We ran DFT (LDA) on 24R-SiC (uniaxial strain ε = -0.75% along [0001]) and found that its mean strain normal to the load axis is 0.074 %.

We ran DFT (PBE) on FeZnSSe [No. 8] (under biaxial strain of +0.8% in the (001) plane) and found that its unit-cell parameter a is 6.763 angstrom, its b is 3.958 angstrom, its c lattice constant is 6.706 angstrom, its D_calc is 4.541 g/cm³, its mean distance to the closest neighbouring atom is 2.361 angstrom and its distance from sulfur to the closest atom in its first coordination shell is 2.315 angstrom.

When Pb2TiSnO6 [No. 25] is calculated with DFT (PBE), the electron band mass is 0.60 m_0.

When L11 PtPd is calculated with DFT (PBE) (remark: doubtful), the average DOS within approximately ±0.4 eV of the Fermi level is 1.625 states/eV per atom.

When AlBN2 [No. 115] (under biaxial strain of +2% in the (100) plane) is calculated with GW (G0W0 from PBE), the theoretical minimum direct energy gap is 4.304 eV.

We ran rev-vdW-DF2 on Si6C5Ge [No. 156] and found that its average DOS within approximately ±0.4 eV of the Fermi level is 0.149 states/eV per atom.

When Ti2TaNbAl12 [Pmmm] (-2% uniaxial strain along [100]) is calculated with DFT (PBEsol), the volume is 15.5 Å³ per atom.

When Ba2OsGaO6 [Fm-3m] is calculated with DFT (r2SCAN) (remark: not the ground state), the largest local magnetic moment (spin contribution) is 1.355 Bohr magnetons.

We ran DFT (PBE) on AlCu [No. 194] and found that its D_calc is 4.815 g/cm³, its mean distance to the closest neighbouring atom is 2.492 angstrom, its unit-cell parameter a is 3.834 angstrom and its mean distance d_avg of the 6 nearest atoms from the Al site is 2.530 angstrom. As measured, AlCu (body-centered orthorhombic) has a density of 5.13 g/cm³.

We ran DFT (PBE) on ordered Cd0.75Hg0.25Te [No. 6] (uniaxial strain ε = +1.5% along [010]) and found that its unit-cell parameter a is 7.634 angstrom, its b is 4.744 angstrom, its c lattice constant is 8.017 angstrom, its D_calc is 5.995 g/cm³, its mean distance to the closest neighbouring atom is 2.858 angstrom and its distance from cadmium to the closest atom in its first coordination shell is 2.853 angstrom.

When TaNb2N3 [No. 38] is calculated with DFT (PBE), the average DOS within approximately ±0.4 eV of the Fermi level is 0.198 states/eV per atom.

We ran DFT (PBEsol) on ordered Sn0.125Ge0.875 [No. 38] (uniaxial strain ε = -2% along [100]) and found that its d_max from Sn to its first coordination shell is 2.595 angstrom and its mean strain normal to the load axis is 0.531 %.

When tausonite (SrTiO3) (-4.5% strain along [111], no Poisson relaxation) is calculated with DFT (LDA), the mean distance to the closest neighbouring atom is 2.052 angstrom, the distance from oxygen to the closest atom in its first coordination shell is 1.902 angstrom and the d_max from O to its first coordination shell is 1.902 angstrom.

We ran AM05 on TiPdZn2 [No. 225] (uniaxial strain ε = +1.6% along [110]) and found that its average DOS within approximately ±0.2 eV of the Fermi level is 0.493 states/eV per atom, its average vF is 3.147 10⁵ m/s, its ΔE vs. the undeformed cell is 1.581 meV per atom and its uniaxial normal stress (compression negative) is 2.456 GPa.

When NaGe3 [No. 221] is calculated with PET-OMAD-S (machine-learned potential), the vL (polycrystal) is 3.845 km/s, the polycrystalline transverse sound velocity is 1.927 km/s and the θD^el is 242.2 K.

When SrPbHf2O6 [No. 25] is calculated with LAK, the formation energy is -3.35 eV/atom.

We ran DFT (PBEsol) on ordered Ge0.75Si0.25 [No. 186] (strained +4.5% in shear between [0001] and [1-100]) (remark: without LO-TO splitting) and found that its top zone-centre optical mode is 394 cm^-1.

We ran PET-OMat-S+D3(BJ) (machine-learned potential) on PbGeP2 [P3m1] (remark: doubtful: the cell is unstable against strain in DFT) and found that its elastic stiffness c11 is 82.48 GPa, its elastic stiffness c12 is 21.06 GPa, its elastic stiffness c13 is 4.51 GPa, its elastic stiffness c33 is 36.28 GPa and its elastic stiffness c44 is -10.28 GPa.

When HfSi2O6 [No. 21] is calculated with GLLB-SC (remark: doubtful), the harmonic average of the effective mass of holes over crystal directions is 2.547 m_0.

When GeSi7 [Cm] (at 1 GPa) is calculated with DFT (PBEsol), the minimum optical phonon frequency ω_min at the Γ point (imaginary modes negative) is 88.14 cm^-1.

When ordered Hf0.6Zr0.4N [No. 12] (uniaxial strain ε = -0.8% along [001]) is calculated with DFT (PBEsol), the density of states at the Fermi energy is 0.308 states/eV per atom.

When CuAlSSe [Cc] is calculated with SevenNet-0 (machine-learned potential), the VRH shear modulus G is 25.64 GPa and the VRH Young's modulus is 68.37 GPa.

When Sr2CuWO6 [No. 225] is calculated with WC (remark: doubtful: the run may have ended in a false, metastable or unconverged electronic or spin state), the average DOS within approximately ±0.2 eV of the Fermi level is 0.375 states/eV per atom and the largest local magnetic moment (spin contribution) is 0.000 Bohr magnetons. Experiment gives Sr2CuWO6 (I4/m) an ordered moment of 0.57 μB (for Cu, 3 K, high-flux neutron powder diffraction).

When ScInSe3 [No. 8] is calculated with PW91 (remark: doubtful: it includes the strain energy of another functional's geometry), the formation energy is -1.07 eV/atom.

We ran RPBE on ZrSi3C4 [R3m] and found that its theoretical bandgap energy is 1.10 eV.

We ran DFT (PBEsol) on CuAlSi2O6 [No. 15] and found that its volume is 13.8 Å³ per atom.

We ran DFT (LDA) on W3C [Pnma] (-2.4% biaxial strain in the (010) plane, other dimensions held) and found that its average DOS within approximately ±0.4 eV of the Fermi level is 0.416 states/eV per atom, its ΔE vs. the undeformed cell is 42.30 meV per atom and its half-trace of the in-plane stress tensor (compression negative) is -23.69 GPa.

When In3Al3PSb5 [No. 156] is calculated with PET-MAD-S 1.6 (machine-learned potential), the minimum optical phonon frequency ω_min at the Γ point (imaginary modes negative) is 25.81 cm^-1.

We ran PET-OMat-S (machine-learned potential) on Co4HfZrSi4 [No. 12] and found that its minimum optical phonon frequency ω_min at the Γ point (imaginary modes negative) is 97.37 cm^-1.

We ran optB88-vdW on InAu3O2 [No. 51] (remark: doubtful: it relaxed to a cell whose proportions differ from the given one's by over 8%) and found that its formation energy is -0.16 eV/atom.

When MgSn3O4 [No. 99] is calculated with DFT (LDA) (remark: doubtful: it includes the strain energy of another functional's geometry), the formation energy is -1.75 eV/atom.

We ran DFT (PBEsol) on Zr2NbCN2 [No. 107] and found that its average DOS within approximately ±0.2 eV of the Fermi level is 0.302 states/eV per atom, its Drude plasma energy ħω_p averaged over directions is 6.592 eV, its free-carrier plasma energy in the ab plane is 7.559 eV, its intraband plasma frequency ωp (E ∥ c) is 4.014 eV, its orientation-averaged ρλ product is 8.945 10⁻¹⁶ Ω m² and its product of resistivity and electron mean free path in the ab plane is 7.021 10⁻¹⁶ Ω m².